Relaxed structures from a DFT study of Na on Zr's site in ZrSiO4 (I41/amd)

They can include metastable forms and reference structures, such as a clean host or a free molecule. Learned potentials proposed many of the starting structures, and made any amorphous part.

A periodic cell (NaO64Si16Zr15, atomic moments summing to 0.9 μB), relaxed in r2SCAN with forces of up to 0.24 eV/Å left:
96
Lattice="6.6226 -6.6226 5.988 6.6226 6.6226 5.988 -6.6226 -6.6226 5.988" pbc="T T T"
O -1.232 -1.528 2.624
O 1.233 -1.529 2.624
Si 0 -1.596 3.658
Zr 3.296 1.658 3.748
O 0 -3.18 4.109
O 3.271 -2.875 4.147
O 3.311 -0.438 4.178
O 0.002 -0.576 4.884
Zr -0.001 -5.139 5.313
Si 3.263 -1.671 5.255
O -4.509 -4.974 5.672
O -2.068 -4.962 5.692
O 2.068 -4.961 5.69
O 4.508 -4.977 5.671
O 2.116 1.658 5.68
O 4.586 1.653 5.681
O 1.972 -1.747 6.242
O 4.425 -1.632 6.354
Si 3.345 1.652 6.747
Zr 6.623 5.054 6.712
Si -3.304 -4.963 6.751
Si 3.304 -4.962 6.751
Zr -0.001 -1.578 6.852
Na 6.626 -1.92 6.967
O 0 -3.72 7.056
O 6.625 -6.257 7.202
O 0.001 -6.173 7.229
O 6.62 -3.912 7.188
O 6.622 2.882 7.232
O -3.281 -6.186 7.821
O 3.279 -6.185 7.821
O -3.325 -3.76 7.837
O 3.328 -3.76 7.837
O 3.268 0.437 7.812
O 3.363 2.879 7.809
Zr -3.315 -8.276 8.231
Zr 3.316 -8.276 8.236
Si 0 -4.875 8.204
Zr 3.403 -1.653 8.225
Si 6.623 -5.046 8.279
O -1.221 -8.266 8.683
O 1.221 -8.267 8.681
O -1.23 -1.592 8.678
O 1.229 -1.592 8.679
Si 6.622 2.329 8.734
O 5.325 -1.651 8.846
O 7.922 -1.656 8.848
O -1.211 -4.823 9.284
O 1.212 -4.818 9.283
O 5.375 1.486 9.273
O 7.869 1.485 9.273
O 5.414 -5.06 9.367
O 7.831 -5.056 9.368
Si 0.001 -8.403 9.714
Zr 3.327 -4.964 9.739
Si -0.001 -1.513 9.722
Zr 3.293 1.63 9.744
Zr 9.953 1.63 9.74
Si 6.622 -1.693 9.762
O 3.353 -9.499 10.134
O 3.312 -7.059 10.165
O 3.286 -2.904 10.194
O 9.962 -2.905 10.195
O 3.292 -0.427 10.192
O 9.953 -0.428 10.192
O 0.011 -6.869 10.581
O 0 -9.512 10.8
O 6.62 -2.924 10.849
O -0.003 -2.736 10.807
O -0.001 -0.339 10.82
O 6.624 -0.501 10.904
Zr 0.001 -4.705 11.131
Si 3.361 -8.293 11.241
Si 3.316 -1.664 11.233
Si 9.929 -1.665 11.232
Zr 0 -11.505 11.322
Zr 6.621 -4.972 11.259
O 2.034 -4.972 11.671
O 4.505 -4.965 11.669
O -0.018 -6.756 11.923
O 4.652 -8.367 12.227
O 2.2 -8.256 12.341
O 2.09 -1.662 12.299
O 4.534 -1.665 12.32
O 8.712 -1.668 12.32
O 11.153 -1.661 12.301
Si 3.276 -4.971 12.737
Zr 6.621 -1.683 12.74
O 6.623 -6.14 13.168
O 6.622 -3.729 13.18
O 3.353 -6.187 13.8
O 3.258 -3.742 13.797
Zr 3.22 -8.277 14.21
Si 6.622 -4.935 14.264
O 5.392 -4.932 15.302
O 7.854 -4.932 15.302

A periodic cell (NaO64Si16Zr15, atomic moments summing to 0.9 μB), relaxed in r2SCAN with forces of up to 0.21 eV/Å left:
96
Lattice="6.6226 -6.6226 5.988 6.6226 6.6226 5.988 -6.6226 -6.6226 5.988" pbc="T T T"
O -1.201 -1.708 2.652
O 1.245 -1.671 2.729
Si -0.016 -1.674 3.753
Zr 3.317 1.647 3.762
O 3.316 -2.86 4.162
O 3.262 -0.428 4.173
O -0.093 -2.88 4.843
O -0.099 -0.453 4.821
Zr -0.009 -4.985 5.235
Si 3.231 -1.649 5.252
O -4.525 -4.953 5.679
O 4.519 -4.955 5.66
O -2.094 -4.942 5.676
O 2.078 -4.905 5.655
O 4.536 1.642 5.666
O 2.092 1.656 5.678
O 1.954 -1.675 6.253
O 4.389 -1.611 6.349
Si 3.298 -4.937 6.723
Zr -0.046 -1.668 6.739
Si 3.319 1.651 6.741
Zr 6.667 4.958 6.749
Si -3.309 -4.941 6.753
Na 6.468 -1.715 6.86
O 6.663 -3.861 7.134
O 6.605 0.524 7.082
O 6.622 -6.268 7.222
O 0.045 -6.192 7.151
O -0.069 -3.757 7.198
O 6.645 2.918 7.182
O -3.293 -6.169 7.82
O 3.3 -6.173 7.759
O -3.337 -3.73 7.84
O 3.298 -3.733 7.813
O 3.288 0.444 7.822
O 3.346 2.878 7.797
Zr 3.364 -8.268 8.168
Si 0.008 -4.995 8.249
Si 6.638 -5.011 8.248
Zr 3.363 -1.637 8.234
Si 6.614 1.656 8.221
Zr -3.282 -8.262 8.262
O 1.275 -8.388 8.563
O 1.226 -1.665 8.639
O -1.21 -1.654 8.663
O 7.938 -1.675 8.745
O -1.158 -8.129 8.751
O 5.318 -1.662 8.85
O 1.239 -4.959 9.303
O 7.85 -5.012 9.336
O 5.411 -4.946 9.313
O 5.394 1.645 9.304
O 7.831 1.667 9.306
O -1.179 -5.097 9.363
Si 0.119 -8.446 9.69
Zr 3.323 -4.913 9.713
Si 0.031 -1.663 9.728
Si 6.653 -1.669 9.725
Zr 3.295 1.663 9.733
Zr 9.934 1.676 9.728
O 3.441 -7.005 10.017
O 3.246 -9.468 10.126
O 3.288 -2.866 10.198
O 10.022 -2.884 10.192
O 3.289 -0.405 10.203
O 9.987 -0.421 10.192
O -0.036 -9.679 10.635
O 0.655 -7.209 10.78
O 0.019 -2.89 10.8
O 6.673 -2.887 10.828
O 0.031 -0.463 10.819
O 6.673 -0.441 10.813
Si 3.201 -8.173 11.078
Zr 6.617 -4.969 11.242
Si 9.982 -1.652 11.241
Zr -0.007 -11.602 11.253
Zr 0.032 -4.937 11.287
Si 3.337 -1.638 11.254
O 2.116 -4.935 11.649
O 1.653 -7.844 11.708
O 4.538 -4.979 11.665
O 8.749 -1.658 12.275
O 11.196 -1.65 12.303
O 2.129 -1.647 12.345
O 4.566 -1.643 12.324
O 4.165 -8.259 12.356
Si 3.321 -4.962 12.738
Zr 6.66 -1.662 12.701
O 6.604 -6.207 13.13
O 6.587 -3.757 13.182
O 3.248 -6.183 13.809
O 3.349 -3.736 13.807
Si 6.607 -5.005 14.229
Zr 3.303 -8.258 14.346
O 5.372 -5.07 15.271
O 7.851 -5.03 15.269

A periodic cell (NaO64Si16Zr15, charge +1), relaxed in r2SCAN with forces of up to 0.18 eV/Å left:
96
Lattice="6.6226 -6.6226 5.988 6.6226 6.6226 5.988 -6.6226 -6.6226 5.988" pbc="T T T"
O -1.172 -1.606 2.63
O 1.243 -1.585 2.686
Si 0.005 -1.663 3.743
Zr 3.304 1.653 3.759
O 3.299 -2.845 4.167
O 3.275 -0.425 4.184
O -0.073 -2.9 4.801
O -0.049 -0.489 4.858
Zr -0.035 -5.016 5.197
Si 3.253 -1.643 5.27
O 2.064 -4.952 5.642
O 4.518 -4.895 5.648
O 4.531 1.657 5.647
O -2.123 -4.968 5.658
O -4.568 -4.913 5.662
O 2.09 1.62 5.686
O 1.971 -1.695 6.287
O 4.379 -1.613 6.402
Si -3.345 -4.936 6.738
Si 3.291 -4.948 6.713
Zr -0.049 -1.716 6.718
Na 6.49 -1.522 6.741
Si 3.325 1.639 6.737
Zr 6.685 5.015 6.76
O 0.028 -6.232 7.116
O 6.599 -5.889 7.121
O 6.582 0.59 7.073
O -0.08 -3.795 7.16
O 6.659 2.993 7.19
O 6.193 -3.374 7.747
O -3.315 -6.158 7.817
O 3.309 -6.182 7.75
O 3.261 -3.759 7.824
O -3.362 -3.713 7.815
O 3.307 0.436 7.828
O 3.346 2.874 7.788
Zr 3.374 -8.263 8.162
Si -0.015 -5.031 8.221
Zr 3.263 -1.671 8.182
Si 6.61 1.714 8.209
Zr -3.267 -8.247 8.272
Si 6.527 -4.909 8.39
O 1.284 -8.46 8.572
O 1.228 -1.693 8.641
O 5.565 -2.375 8.686
O -1.186 -1.687 8.658
O 8.008 -1.648 8.708
O -1.137 -8.171 8.788
O -1.201 -5.099 9.339
O 1.207 -4.983 9.288
O 7.816 -4.954 9.347
O 5.387 1.69 9.29
O 7.813 1.666 9.309
O 5.36 -5.1 9.456
Si 0.148 -8.476 9.722
Zr 3.276 -4.929 9.733
Si 6.819 -1.808 9.741
Si 0.035 -1.692 9.731
Zr 3.309 1.662 9.718
Zr 9.898 1.692 9.73
O 3.438 -7.014 10.006
O 3.294 -9.474 10.115
O 3.436 -0.456 10.123
O 3.334 -2.86 10.17
O 10.025 -2.873 10.191
O 10.033 -0.408 10.184
O 6.51 -0.522 10.672
O -0.011 -9.662 10.757
O 0.717 -7.218 10.772
O 0.031 -2.883 10.823
O 0.032 -0.47 10.803
O 6.803 -2.944 10.891
Zr -0.035 -11.642 11.12
Si 3.248 -8.183 11.071
Si 3.374 -1.641 11.242
Si 10.004 -1.635 11.237
Zr 6.605 -5.032 11.304
Zr 0.014 -4.92 11.276
O 2.103 -4.915 11.638
O 1.712 -7.847 11.713
O 4.526 -4.968 11.713
O 4.228 -8.256 12.339
O 4.575 -1.681 12.347
O 2.136 -1.581 12.299
O 8.754 -1.613 12.261
O 11.219 -1.628 12.304
Si 3.291 -4.947 12.75
Zr 6.665 -1.704 12.725
O 6.597 -6.254 13.149
O 6.579 -3.789 13.19
O 3.236 -6.175 13.813
O 3.294 -3.721 13.822
Si 6.601 -5.038 14.214
Zr 3.366 -8.243 14.33
O 5.373 -5.067 15.268
O 7.837 -5.056 15.262

A periodic cell (NaO168Si42Zr41, charge -3), relaxed in r2SCAN:
252
Lattice="-13.2452 0 5.988 -6.6226 -13.2452 0 3.3113 3.3113 14.9701" pbc="T T T"
O -4.421 -8.278 0.361
Si -3.305 -4.961 0.75
O -6.624 -10.478 1.136
O -6.622 -12.903 1.244
O -9.929 -12.82 1.817
O -3.286 -6.162 1.837
O -3.316 -3.737 1.82
Si -6.624 -11.62 2.242
Si -6.623 -4.936 2.243
Zr -3.312 -1.655 2.249
O -1.227 -1.689 2.685
O -5.395 -1.621 2.685
O -7.936 -8.278 2.852
O -5.305 -8.279 2.853
O -12.031 -11.609 3.316
O -7.84 -11.605 3.338
O -5.407 -4.951 3.338
O -7.84 -4.949 3.338
Zr -9.931 -11.576 3.74
Si -6.622 -8.278 3.747
Zr -9.93 -4.981 3.743
Zr -3.318 -4.98 3.745
Si -6.621 -1.644 3.745
O -9.979 -9.522 4.201
O -9.979 -7.036 4.203
O -3.264 -7.034 4.204
O -9.935 -2.877 4.166
O -3.316 -2.877 4.175
O -3.305 -0.435 4.174
O -13.197 -9.501 4.8
O -13.198 -7.049 4.801
O -6.621 -2.864 4.817
O -6.624 -0.43 4.826
O -0.003 -0.447 4.819
O -6.621 -9.5 4.856
O -6.622 -7.057 4.855
Zr -13.243 -11.579 5.236
Zr -6.624 -11.576 5.234
Si -9.942 -8.279 5.236
Zr -13.243 -4.967 5.235
Zr -6.623 -4.979 5.236
Si -9.933 -1.66 5.239
Si -3.311 -1.656 5.242
O -17.752 -11.613 5.651
O -15.323 -11.588 5.671
O -11.157 -11.609 5.671
O -8.713 -11.594 5.676
O -8.714 -4.961 5.676
O -4.533 -4.962 5.677
O -2.087 -4.95 5.678
O -11.156 -4.946 5.673
O -15.242 -8.279 6.24
O -11.147 -8.28 6.334
O -8.721 -8.28 6.315
O -4.521 -8.279 6.318
O -11.148 -1.67 6.315
O -8.713 -1.66 6.311
O -4.529 -1.653 6.316
O -2.092 -1.659 6.316
Si -16.551 -11.595 6.737
Si -9.936 -11.594 6.738
Zr -13.246 -8.276 6.739
Zr -6.624 -8.278 6.722
Si -9.936 -4.963 6.741
Si -3.312 -4.964 6.743
Zr -13.249 -1.652 6.728
Zr -6.624 -1.656 6.733
O -13.233 -10.376 7.162
O -6.625 -10.373 7.175
O -13.234 -6.185 7.163
O -6.629 -6.186 7.173
O -13.246 -3.75 7.159
O -6.628 -3.743 7.163
O -6.623 0.43 7.168
O -0.001 0.432 7.164
O -16.532 -10.395 7.825
O -9.938 -10.376 7.813
O -9.939 -6.184 7.812
O -3.31 -6.185 7.811
O -9.93 -3.748 7.818
O -3.314 -3.743 7.813
O -9.934 0.423 7.803
O -3.312 0.433 7.811
Si -13.245 -11.592 8.235
Zr -16.648 -8.277 8.189
Zr -9.941 -8.279 8.226
Zr -3.315 -8.277 8.234
Si -13.245 -4.965 8.232
Si -6.627 -4.962 8.235
Zr -9.941 -1.655 8.235
Zr -3.312 -1.658 8.243
Si -0.001 1.651 8.237
O -14.477 -8.281 8.641
O -12.027 -8.281 8.677
O -7.851 -8.28 8.654
O -5.408 -8.284 8.657
O -12.018 -1.69 8.675
O -7.846 -1.658 8.655
O -5.407 -1.652 8.658
O -1.218 -1.652 8.658
O -18.651 -11.607 9.324
O -14.46 -11.599 9.31
O -12.024 -11.59 9.307
O -14.458 -4.955 9.312
O -12.025 -4.967 9.305
O -7.846 -4.962 9.307
O -5.405 -4.961 9.297
O -1.223 1.645 9.307
O 1.219 1.653 9.308
Zr -16.563 -11.574 9.73
Si -13.273 -8.281 9.721
Si -6.631 -8.282 9.725
Zr -9.932 -4.969 9.734
Zr -3.311 -4.969 9.747
Si -13.247 -1.666 9.733
Si -6.628 -1.654 9.728
Si 0.003 -1.652 9.728
Zr -3.312 1.651 9.735
O -3.314 -0.433 10.142
O -16.51 -9.521 10.192
O -9.931 -9.503 10.155
O -9.935 -7.061 10.155
O -3.314 -7.069 10.151
O -9.929 -2.876 10.163
O -3.311 -2.864 10.153
O -9.93 -0.436 10.153
O -13.26 -9.499 10.802
O -6.644 -9.506 10.791
O -13.26 -7.063 10.801
O -6.632 -7.061 10.791
O -13.243 -2.881 10.813
O -6.63 -2.874 10.795
O -6.637 -0.432 10.794
O 0.017 -0.429 10.794
Si -16.547 -8.277 11.226
Si -9.935 -8.282 11.225
Si -3.313 -8.289 11.231
Zr -13.252 -4.971 11.226
Zr -6.61 -4.969 11.232
Si -9.93 -1.651 11.228
Si -3.311 -1.645 11.234
Zr -6.627 1.654 11.228
Zr -0.001 1.656 11.233
O -11.162 -4.97 11.643
O -4.532 -4.966 11.614
O -2.088 -4.966 11.612
O -17.778 -11.599 11.661
O -15.334 -11.606 11.66
O -8.727 -4.969 11.651
O -4.533 1.645 11.654
O -2.098 1.64 11.653
O 2.094 1.672 11.654
O -15.333 -8.278 12.316
O -11.161 -8.285 12.288
O -8.718 -8.279 12.298
O -4.557 -8.326 12.264
O -8.714 -1.651 12.303
O -11.154 -1.648 12.295
O -4.554 -1.609 12.267
O -2.068 -1.607 12.266
Zr -13.251 -8.279 12.721
Zr -6.611 -8.274 12.722
Si -9.947 -4.97 12.724
Si -3.308 -4.967 12.72
Zr -13.245 -1.654 12.722
Zr -6.608 -1.661 12.726
Zr -0.012 -1.662 12.727
Si -9.934 1.65 12.727
Si -3.315 1.63 12.734
O -13.248 -10.369 13.149
O -6.639 -10.374 13.144
O -13.24 -6.187 13.148
O -6.639 -6.184 13.129
O -6.639 -3.75 13.129
O -6.635 0.441 13.146
O 0.012 0.44 13.144
O -13.237 -3.746 13.15
O -3.31 -6.282 13.615
O -3.309 -3.651 13.615
O -16.555 -10.375 13.795
O -9.939 -10.371 13.781
O -9.972 -6.198 13.782
O -9.972 -3.74 13.781
O -9.938 0.433 13.802
O -3.314 0.425 13.813
Zr -9.934 -8.279 14.217
Si -13.243 -4.967 14.222
Si -6.654 -4.967 14.223
Zr -9.933 -1.662 14.222
Si -6.627 1.656 14.222
Si -0.002 1.656 14.221
Zr -3.312 -8.186 14.265
Zr -3.31 -1.747 14.268
O -14.464 -8.282 14.647
O -12.029 -8.283 14.637
O -7.856 -8.279 14.65
O -5.429 -8.303 14.629
O -12.027 -1.651 14.639
O -5.428 -1.631 14.631
O -1.195 -1.631 14.633
O -7.855 -1.654 14.653
O -7.938 -4.966 15.218
O -14.469 -4.966 15.279
O -12.031 -4.968 15.299
O -5.512 -4.966 15.328
O 1.216 1.648 15.293
O -7.848 1.658 15.291
O -5.41 1.665 15.293
O -1.22 1.664 15.292
Si -13.243 -8.281 15.717
Si -6.629 -8.284 15.718
Zr -9.932 -4.968 15.73
Na -3.313 -4.965 15.718
Si -6.628 -1.648 15.72
Zr -9.935 1.662 15.723
Zr -3.311 1.652 15.712
O -16.558 -9.501 16.127
O -9.942 -9.494 16.135
O -9.948 -7.063 16.142
O -9.945 -2.863 16.14
O -3.312 -2.767 16.108
O -9.94 -0.428 16.146
O -3.312 -0.342 16.214
O -13.232 -9.502 16.784
O -13.238 -7.059 16.781
O -6.647 -7.082 16.803
O -13.24 -2.874 16.781
O -6.645 -2.849 16.806
O -6.622 -0.42 16.785
Si -9.939 -8.281 17.214
Zr -13.249 -4.968 17.223
Zr -6.529 -4.967 17.169
Si -9.938 -1.648 17.217
Zr -6.619 1.659 17.221
O -8.694 -4.964 17.613
O -8.716 1.669 17.642
O -11.14 -4.964 17.651
O -4.537 1.688 17.653
O -15.316 -8.324 18.253
O -11.156 -8.279 18.289
O -11.156 -1.654 18.288
O -8.717 -1.636 18.286
Zr -13.26 -8.273 18.713
Si -9.895 -4.963 18.701
Si -9.933 1.683 18.723
O -13.23 -6.185 19.119
O -13.231 -3.749 19.119
O -6.617 2.872 19.139
O -9.936 0.44 19.772
O -9.932 2.888 19.802
Si -13.213 -4.967 20.212
O -12.012 -1.656 20.64

A periodic cell (NaO168Si42Zr41, charge -1), relaxed in r2SCAN with forces of up to 0.12 eV/Å left:
252
Lattice="-13.2452 0 5.988 -6.6226 -13.2452 0 3.3113 3.3113 14.9701" pbc="T T T"
Si -3.302 -4.973 0.752
O -6.605 -10.506 1.132
O -6.635 -12.924 1.238
O -9.949 -12.818 1.82
O -3.352 -6.186 1.839
O -3.304 -3.75 1.822
Si -6.63 -11.642 2.244
Si -6.626 -4.951 2.224
Zr -3.312 -1.652 2.244
O -1.229 -1.698 2.675
O -5.401 -1.635 2.678
O -5.315 -8.271 2.765
O -7.938 -8.275 2.859
O -12.047 -11.582 3.327
O -7.848 -11.609 3.334
O -7.839 -4.963 3.315
O -5.411 -4.96 3.319
Zr -9.941 -11.578 3.744
Si -6.61 -8.278 3.736
Zr -9.932 -4.981 3.738
Zr -3.324 -4.954 3.742
Si -6.624 -1.654 3.745
O -9.996 -9.52 4.201
O -9.992 -7.038 4.199
O -3.255 -7.049 4.219
O -9.934 -2.88 4.166
O -3.324 -2.875 4.169
O -3.315 -0.435 4.166
O -13.305 -9.487 4.833
O -6.585 -9.496 4.839
O -13.312 -7.075 4.822
O -6.588 -7.06 4.843
O -6.622 -2.873 4.818
O -0.005 -0.451 4.807
O -6.632 -0.437 4.823
Zr -13.26 -11.599 5.238
Zr -6.635 -11.581 5.232
Si -9.969 -8.279 5.236
Zr -13.247 -4.969 5.23
Zr -6.625 -4.978 5.235
Si -9.931 -1.661 5.238
Si -3.316 -1.651 5.237
O -17.761 -11.608 5.645
O -15.34 -11.553 5.678
O -11.176 -11.601 5.679
O -8.727 -11.593 5.673
O -11.163 -4.964 5.672
O -8.712 -4.967 5.666
O -4.528 -4.967 5.66
O -2.085 -4.955 5.665
O -11.197 -8.279 6.319
O -8.744 -8.279 6.312
O -4.519 -8.277 6.335
O -11.146 -1.671 6.314
O -8.712 -1.658 6.314
O -4.533 -1.65 6.313
O -2.095 -1.659 6.306
O -15.707 -8.261 6.357
Si -16.569 -11.566 6.742
Si -9.948 -11.594 6.739
Zr -13.272 -8.286 6.72
Zr -6.629 -8.275 6.727
Si -9.934 -4.968 6.733
Si -3.308 -4.967 6.73
Zr -13.247 -1.685 6.728
Zr -6.622 -1.659 6.739
O -13.249 -3.776 7.149
O -0.002 0.445 7.149
O -13.273 -10.364 7.163
O -6.638 -10.362 7.167
O -13.268 -6.215 7.158
O -6.611 -6.185 7.176
O -6.607 -3.746 7.172
O -6.631 0.437 7.164
O -9.948 -10.373 7.811
O -16.622 -10.349 7.825
O -9.937 -6.188 7.806
O -3.311 -6.183 7.809
O -9.923 -3.751 7.81
O -3.316 -3.746 7.801
O -9.934 0.448 7.807
O -3.32 0.435 7.82
Si -13.259 -11.589 8.234
Si -6.631 -11.586 8.229
Zr -9.941 -8.282 8.226
Si -13.252 -4.988 8.225
Si -6.608 -4.966 8.247
Zr -9.936 -1.654 8.229
Zr -3.31 -1.654 8.231
Zr -3.316 -8.283 8.251
Zr -16.584 -8.267 8.363
O -14.464 -8.288 8.629
O -12.038 -8.29 8.642
O -1.221 -1.616 8.631
O -7.854 -8.264 8.655
O -5.411 -8.283 8.656
O -12.017 -1.693 8.663
O -7.839 -1.651 8.662
O -5.398 -1.663 8.657
O -18.659 -11.63 9.328
O -14.478 -11.595 9.305
O -12.036 -11.585 9.303
O -14.471 -4.979 9.298
O -12.028 -4.985 9.289
O -7.832 -4.965 9.313
O -5.389 -4.964 9.332
O -1.229 1.65 9.302
O 1.214 1.663 9.3
Zr -16.577 -11.598 9.735
Si -13.251 -8.289 9.718
Si -6.631 -8.269 9.726
Zr -9.926 -4.969 9.724
Zr -3.293 -4.966 9.712
Si -13.246 -1.67 9.721
Si -6.615 -1.658 9.731
Si 0.002 -1.626 9.697
Zr -3.32 1.647 9.734
O -9.936 -9.504 10.149
O -9.939 -7.066 10.144
O -3.265 -2.878 10.139
O -9.927 -0.44 10.145
O -16.502 -9.504 10.208
O -3.353 -7.065 10.174
O -9.92 -2.879 10.15
O -3.347 -0.447 10.179
O -13.26 -9.505 10.794
O -6.654 -9.497 10.787
O -13.257 -7.068 10.785
O -6.608 -7.049 10.798
O -13.244 -2.886 10.795
O -6.615 -2.876 10.802
O -6.59 -0.443 10.809
O 0.008 -0.417 10.783
Si -9.933 -8.283 11.22
Si -3.324 -8.307 11.235
Zr -13.242 -4.971 11.205
Zr -6.609 -4.961 11.25
Si -9.924 -1.658 11.22
Si -3.295 -1.681 11.239
Zr -6.631 1.65 11.225
Zr -0.002 1.675 11.224
Si -16.537 -8.277 11.271
O -2.041 -5.075 11.543
O -11.15 -4.968 11.624
O -8.713 -4.974 11.644
O -2.098 1.648 11.649
O 2.092 1.661 11.644
O -17.777 -11.593 11.653
O -15.336 -11.612 11.656
O -4.47 -4.821 11.731
O -4.536 1.655 11.655
O -4.562 -8.372 12.27
O -15.323 -8.276 12.338
O -11.158 -8.289 12.283
O -8.715 -8.275 12.291
O -11.148 -1.65 12.283
O -8.705 -1.65 12.293
O -2.064 -1.639 12.29
O -4.485 -1.779 12.35
Zr -13.238 -8.284 12.721
Zr -6.614 -8.276 12.725
Si -3.195 -5.134 12.679
Si -9.941 -4.968 12.711
Zr -6.612 -1.667 12.732
Zr -13.242 -1.644 12.7
Zr 0.015 -1.614 12.688
Si -9.935 1.649 12.723
Si -3.314 1.655 12.725
O -13.252 -10.377 13.142
O -6.644 -10.368 13.142
O -13.229 -6.188 13.114
O -6.624 -6.177 13.13
O -13.229 -3.737 13.119
O -6.671 -3.75 13.136
O -6.614 0.433 13.146
O 0.011 0.452 13.139
O -3.343 -6.367 13.623
O -16.554 -10.373 13.79
O -9.935 -10.364 13.789
O -9.965 -6.194 13.771
O -2.651 -3.898 13.766
O -9.956 -3.74 13.77
O -9.937 0.432 13.796
O -3.314 0.44 13.805
Zr -9.934 -8.269 14.212
Si -13.233 -4.963 14.173
Si -6.663 -4.966 14.23
Zr -9.932 -1.661 14.211
Si -6.622 1.652 14.22
Si -0.005 1.664 14.22
Zr -3.324 -8.282 14.281
Zr -3.281 -1.616 14.292
O -12.028 -8.294 14.627
O -7.86 -8.27 14.648
O -5.436 -8.315 14.637
O -7.842 -1.656 14.64
O -12.024 -1.624 14.616
O -5.408 -1.644 14.636
O -1.184 -1.619 14.623
O -14.463 -8.276 14.653
O -1.656 -4.529 14.688
O -14.458 -4.965 15.23
O -7.935 -4.987 15.236
O -12.022 -4.968 15.252
O -5.516 -4.925 15.324
O 1.212 1.646 15.291
O -7.844 1.654 15.288
O -5.404 1.663 15.29
O -1.225 1.66 15.29
Si -13.236 -8.29 15.713
Si -6.638 -8.281 15.722
Zr -9.925 -4.969 15.715
Si -6.622 -1.653 15.717
Zr -9.933 1.65 15.71
Zr -3.314 1.687 15.723
Na -3.451 -5.035 15.85
O -3.318 -2.759 16.049
O -16.556 -9.506 16.119
O -9.943 -9.486 16.145
O -9.953 -7.06 16.134
O -9.947 -2.87 16.132
O -9.923 -0.435 16.136
O -3.3 -0.359 16.172
O -13.25 -2.86 16.722
O -13.23 -9.507 16.785
O -13.218 -7.065 16.771
O -6.645 -7.075 16.805
O -6.653 -2.852 16.805
O -6.62 -0.426 16.781
Zr -13.203 -4.963 17.12
Si -9.949 -8.267 17.218
Zr -6.553 -4.963 17.186
Si -9.928 -1.654 17.206
Zr -6.622 1.653 17.218
O -11.145 -4.997 17.613
O -8.71 -4.965 17.649
O -8.716 1.655 17.635
O -4.533 1.671 17.646
O -15.32 -8.344 18.25
O -11.167 -8.274 18.294
O -8.72 -1.664 18.29
O -11.15 -1.637 18.273
Zr -13.268 -8.279 18.71
Si -9.938 -4.974 18.7
Si -9.935 1.654 18.71
O -13.121 -3.701 18.981
O -13.313 -6.159 19.09
O -6.614 2.872 19.138
O -9.939 0.418 19.766
O -9.931 2.85 19.801
Si -13.356 -4.868 20.048
O -12.014 -1.677 20.638
